Compound & Space group & System & Method & Volume per atom [Å³ per atom] & lab value \\
\hline
tetragonal ordered Cd$_{0.2}$Hg$_{0.8}$Se & I$\bar{4}$m2 & - & DFT-PBE & 30.6 & - \\
rhombohedral Zr$_2$CN & R$\bar{3}$m & - & PET-OMAD-S (machine-learned potential) & 12.2 & - \\
cubic SrNbO$_3$ & Pm$\bar{3}$m & at a pressure of 10 GPa & DFT-PBEsol & 12.4 & SrNbO3 (Pnma) at ambient pressure: volume = 13.07 Å³/atom (diffraction) \\
trigonal Mg$_2$PI & P3m1 & - & PBE+D3(BJ) & 29.1 & - \\
B2 CeMg & Pm$\bar{3}$m & - & DFT (LDA) & 26.1 & volume = 29.61 Å³/atom (diffraction) \\
ZnHfTa2O8 & P2 & - & MACE-MPA-0 (machine-learned potential) & 12.0 & - \\
trigonal Ti$_2$InS$_3$ & P$\bar{3}$m1 & - & DFT-PBE & 19.5 & - \\
tetragonal Mn$_2$CoPt & P4/mmm & - & DFT-PBEsol & 12.9 & - \\
Ca4P2O & I4/mmm & - & PBEsol+D4+SOC & 20.8 & - \\
tetragonal Cu$_2$In$_2$SnSb & P$\bar{4}$m2 & +3% (001) biaxial strain & DFT-PBEsol & 22.1 & - \\
monoclinic zinc silicon nitride (ZnSiN$_2$) & P2$_1$/c & -0.5% (001) biaxial strain & DFT-PBE & 11.1 & - \\
wurtzite boron phosphide & - & +0.5% (0001) biaxial strain & DFT-PBE & 11.9 & unstrained BP (F-43m): volume = 11.77 Å³/atom (diffraction) \\
In2GaSeS3 & P3m1 & - & PBE+D3 & 25.1 & - \\
alpha-sodium disulfide & P$\bar{6}$2m & - & PET-OMAD-S (machine-learned potential) & 22.2 & NaS (R-3m): volume = 26.23 Å³/atom (diffraction) \\
hexagonal ordered Ge$_{1.5}$Si$_{1.5}$N$_4$ & P$\bar{6}$ & -2% (0001) biaxial strain & PET-OMAD-S (machine-learned potential) & 11.0 & - \\
hexagonal silicon carbide (SiC) & P6$_3$/mmc & - & DFT-r2SCAN & 8.3 & SiC (R3m): volume = 10.33 Å³/atom (diffraction) \\
orthorhombic NiWSi$_4$ & F222 & - & DFT-PBEsol & 13.1 & - \\
tetragonal Sr$_2$ZrSnO$_6$ & I4/m & +2.25% (001) biaxial strain & DFT-PBEsol & 13.9 & - \\
tetragonal Ga$_2$AlP$_3$ & I$\bar{4}$m2 & - & DFT-PBEsol & 20.2 & - \\
orthorhombic Mn$_2$FeCo & Immm & +2.4% (001) biaxial strain & DFT-PBEsol & 11.1 & - \\
tetragonal MgAg$_2$SiS$_4$ & I$\bar{4}$2m & - & DFT-PBEsol & 21.1 & - \\
AlB2-type titanium diboride & P6/mmm & - & DFT-PBEsol & 8.4 & volume = 8.55 Å³/atom (diffraction) \\
rhombohedral B$_2$NP & R3m & -2% (0001) biaxial strain & DFT-PBE & 8.6 & - \\
Au3La & Fm-3m & - & PET-MAD-S 1.6 (machine-learned potential) & 22.2 & - \\
gamma-TaNO & - & +1.6% uniaxial deformation along [001] & DFT-PBEsol & 13.5 & unstrained TaNO (C2/m): volume = 13.51 Å³/atom (diffraction) \\
cubic indium(III) nitride (InN) & F$\bar{4}$3m & - & DFT-PBEsol & 15.5 & InN (P63mc): volume = 15.39 Å³/atom (diffraction) \\
monoclinic ordered Hg$_{0.375}$Zn$_{0.625}$Se & Pm & +1% (001) biaxial strain & DFT (LDA) & 24.3 & - \\
Al2CS & R3m & -2% biaxial strain in the (0001) plane & DFT-PBEsol & 14.9 & - \\
Ge5Si3 & P3m1 & - & PET-OMat-S (machine-learned potential) & 22.4 & - \\
orthorhombic InAl$_2$NAs$_2$ & Imm2 & - & DFT-PBEsol & 19.6 & - \\
orthorhombic GeHf$_3$O$_8$ & Immm & - & WC & 11.8 & - \\
tetragonal SnBiSbTe$_4$ & I$\bar{4}$m2 & - & DFT-PBE & 34.9 & - \\